Computed values

A neutral V(Al) center in rhombohedral NdAl3B4O12 (40 atoms per supercell) was studied in DFT-PBEsol, where its mean outward shift of the defect site's first shell of neighbours equals 0.195 Å and its largest shift of a host atom equals 0.278 Å.
Within DFT (LDA), RuAsSe in P2_1/c (remark: doubtful: it includes the strain energy of another functional's geometry) is found to have a formation energy of -0.46 eV per atom.
A free-standing 2D crystal of Ge2Bi2S5 in P-3m1 (number of layers: 1) was studied in r2SCAN+rVV10, where its cleavage energy equals 0.29 J/m².
Within hybrid DFT (HSE06), a CsPO2H2(100) slab in Pnma (12.7 Å slab) is found to have an ionization potential of 6.60 eV.
Within hybrid DFT (HSE06), a neutral Ag interstitial in Ag3VSe4 in P-43m (32-atom cell, from the pure elements) (remark: doubtful: it includes the strain energy of another functional's geometry) is found to have a formation energy of 0.83 eV.
In the lab, undoped ZnS (2H, P63mc) shows a band gap of 3.91 eV (2 K, gap at Gamma). Within hybrid DFT (HSE06), a Ni(Zn) center in wurtzite zinc(II) sulfide in P6_3mc (site fraction 1/18) (remark: doubtful) is found to have a computed widest gap near the Fermi level of 1.287 eV and a computed gap between filled and empty levels of 1.287 eV.
Within hybrid DFT (HSE06), a neutral H(i) center in KHBr2 in P6_3/mmc (32 atoms per supercell) is found to have a largest shift of a host atom of 2.525 Å.
Within PET-OMAD-S (machine-learned potential), a Ge(Al) center (5-fold site) in LaCoAl6 in P4/mmm (site fraction 1/24) is found to have a substitution energy of -0.93 eV.
A Mg(Sr) center in strontium dioxide (SrO2) in Cmcm (doped with 25% magnesium) was studied in DFT-PBEsol, where its computed widest gap near the Fermi level equals 2.731 eV and its computed gap between filled and empty levels equals 2.731 eV.
A Sn(Mg) center in Mg2LaPt2 in P2/m (site fraction 1/12) was studied in DFT (r2SCAN), where its lattice constant a equals 4.239 Å, its lattice constant b equals 4.295 Å, its lattice constant c equals 5.873 Å, its mean distance from the doped site to its 8 nearest neighbours equals 2.879 Å and its change in volume per atom equals 0.603 %.
Within EAM (force field), Ti8Co3Ni in C2/m is found to have a volume of 15.4 Å³ per atom.
CdZn7O8 in Pmm2 was studied in evGW0@PBEsol, where its computed widest gap near the Fermi level equals 1.781 eV and its computed gap between filled and empty levels equals 1.781 eV.
BaMg2AuSi in I4mm was studied in r2SCAN+rVV10 (remark: doubtful: it includes the strain energy of another functional's geometry), where its formation energy equals -0.54 eV per atom.
Within r2SCAN+SOC, an Ag(Pt) center (site 3 of 3) in Y2Pt3Pd3 in Pmmm (site fraction 1/12) is found to have a density of states within about 0.4 eV of the Fermi level of 0.564 states/eV per atom.
When GeSe (Pnma) is measured, the band gap is 1.2 eV (optical). α-GeSe in Pnma was studied in GAM, where its computed widest gap near the Fermi level equals 0.949 eV and its computed gap between filled and empty levels equals 0.949 eV.
Y3Cu4Si4 in Immm was studied in DFT (r2SCAN), where its lattice constant a equals 4.131 Å, its lattice constant b equals 6.525 Å, its lattice constant c equals 13.67 Å, its density equals 5.709 g/cm³, its mean distance to the nearest neighbour equals 2.580 Å and its mean distance from Si to its 3 nearest neighbours equals 2.463 Å.
A neutral V(Ba) center (12-fold site) in barium tetrafluoridobromate(III) (BaBr2F8) in I-4 (44 atoms per supercell) was studied in hybrid DFT (HSE06), where its net spin moment of the cell equals 2 μB and its largest spin moment on one atom equals 0.137 μB.
Within PET-OMat-S (machine-learned potential), MoNi2 in P6/mmm is found to have a volume of 12.3 Å³ per atom.
Within DFT-PBEsol, a neutral V(Te) center (site 4 of 4) in Cd5STe4 in Cm (30 atoms per supercell) is found to have a computed gap between filled and empty levels of 0.382 eV.
Within r2SCAN+rVV10, a SrReF6(110) slab in Fm-3m (9.2 Å slab) is found to have a largest spin moment on one atom of 1.735 μB.
a SrRuIrSi2(100) slab in I-4m2 (10.4 Å slab) was studied in DFT (r2SCAN), where its density of states within about 0.2 eV of the Fermi level equals 0.494 states/eV per atom.
Within hybrid DFT (HSE06), a neutral V(La) center (next to 2 As, 1 Ge and 3 Te) in La6Ge2AsTe3 in P-1 (36 atoms per supercell) (remark: doubtful: the average over energy may be far from the value at the Fermi level itself, and can even change the other way) is found to have a density of states within about 0.4 eV of the Fermi level of 0.179 states/eV per atom.
Within DFT (LDA), Rh substituting for Ge in alpha-quartz GeO2 in P3121 (16.7% Rh) is found to have a net spin moment of the cell of 1 μB and a largest spin moment on one atom of 0.605 μB.
InGaS2Se in Cmc21 was studied in r2SCAN+D3(BJ), where its formation energy equals -0.83 eV per atom.